First-principles data

Compound  Space group  System  Theory  Remark  Result  experiment
tetragonal ordered ZnS0.5Se0.5  #115  -  PBEsol  -  static εr 10  -
monoclinic Al2Ga2PAs3  #6  -  PBEsol  -  calculated Eg^dir 1.292 eV  -
monoclinic CuSn3  #12  -  PBE  -  V/N 25 Å^3/atom  -
wurtzite SiC  -  -3% [1-100] uniaxial strain  HSE06@PBE  -  calculated Eg 2.9 eV  unstrained SiC (2H, P63mc): band gap 3.3 eV (298 K, indirect, approximate)
monoclinic SnGe3TeSe3  #6  (001)-plane biaxial strain: +2.4%, cell clamped out of plane  rVV10  -  hole effective mass (harmonic mean over directions) 0.498 m_e  -
monoclinic ordered Hf0.25Zr0.75Si  #6  [100], [010] shear strain component = +3.6%  PBEsol  -  density of states N(E) averaged over approximately EF ± 0.2 eV 0.259 states/eV per atom; strain-induced change in total energy 5.965 meV/atom; shearing stress 3.077 GPa  -
trigonal GaAlPAs  #156  (0001)-plane biaxial strain: +1%, cell clamped out of plane  PBEsol  -  CBM effective mass 0.15 m_e  -
InGa2AlO6  R3  R3 order with 42% unlike pairs  PBE  -  energy relative to the R3 ordering with 100% unlike pairs 7.220 meV/atom  -
hexagonal Co2Si  #194  -  PBEsol  -  V/N 10 Å^3/atom  Co2Si (Pnma): volume 10.89 Å³/atom (diffraction)
trigonal Cd2Zn2S3Se  #156  -  Stillinger-Weber (force field)  -  bulk modulus 71 GPa  -
tetragonal Fe2Co2PdNi  #123  -  PBE  -  calculated Eg 0.0 eV  -
orthorhombic InNa3S2  #47  -  LDA  -  ΔHf -0.7 eV per atom  -
trigonal AlB5N4P2  #156  -  r2SCAN+rVV10  -  ΔHf -0.1 eV per atom  -
YLuAl2O6  P-3m1  -0.8% biaxial strain in the (10-10) plane  MACE-MPA-0+D3(BJ) (machine-learned potential)  -  strain-induced change in total energy 1.230 meV/atom; average of the two in-plane principal stresses (tension taken as positive) -2.165 GPa  -
cubic LaIn3  #221  -  PBE  without LO-TO splitting  highest-frequency Γ mode without LO–TO splitting 135 cm-1  -
WS2  -  atomically thin sheet, with the lattice vectors of WSe2  r2SCAN  -  lowest zone-center optical phonon frequency (negative if imaginary) 278.2 cm-1  -
monoclinic Cs4SnTeS3  #9  -  LDA  -  CBM effective mass 0.42 m_e  -
tetragonal Hf2Fe2In  #127  -  PBE  -  unit-cell parameter a 7.213 Å; cell length c 3.347 Å  -
monoclinic YTaO4  #4  (001) biaxial strain, ε = +0.8%  HSE06@PBE  -  calculated Eg 5.0 eV  unstrained YTaO4 (phase not stated): optical gap 5.0 eV (luminescence excitation spectrum)
2H-SnS2  P-3m1  +5.4% shear strain between [1-100] and [0001]  PBE0  -  calculated Eg 2.8 eV  SnS2 (P-3m1): band gap 2.22 eV (single crystal, n-type, grown by chlorine vapor transport)
monoclinic NaAu3S2  #12  -  PBE  -  CBM effective mass 0.37 m_e  -
ordered InTe0.5Se0.5  -  atomically thin sheet  HSE06@PBE  -  calculated Eg^dir 1.756 eV  -
trigonal ordered MoS1.75Se0.25  #156  -  MACE-MPA-0+D3(BJ) (machine-learned potential)  -  ΔHf -1.0 eV per atom  -
tetragonal Li2PdI6  #139  -  PBE  -  ΔHf -0.5 eV per atom  -
trigonal Ga4TeSe2S  #156  -  PBE+D3(BJ)  -  CBM effective mass 0.12 m_e  -
Ruddlesden–Popper Ba3Zr2O7  -  -  SCAN  -  calculated Eg^dir 3.789 eV  -
rhombohedral Al4P2AsSb  #160  -  PBE  -  bulk modulus 67 GPa  -
triclinic CrSb2F12  #2  -  LDA  -  maximum local spin moment 3.370 Bohr magnetons  -
trigonal Ge2Si9C  #156  -  PET-MAD-S 1.6 (machine-learned potential)  without LO-TO splitting  highest-frequency Γ mode without LO–TO splitting 749 cm-1  -
tetragonal Sr2HfTiO6  #87  (110) biaxial strain, ε = +2%  MACE-MPA-0 (machine-learned potential)  -  V/N 13 Å^3/atom  -
tetragonal Rh2Au2CTe  #99  -  SCAN  doubtful  density of states N(E) averaged over approximately EF ± 0.2 eV 0.353 states/eV per atom  -
hexagonal HfTaNb2N4  #187  P-6m2 ordering, 40% unlike pairs  PBE  -  density of states N(E) averaged over approximately EF ± 0.4 eV 0.247 states/eV per atom  -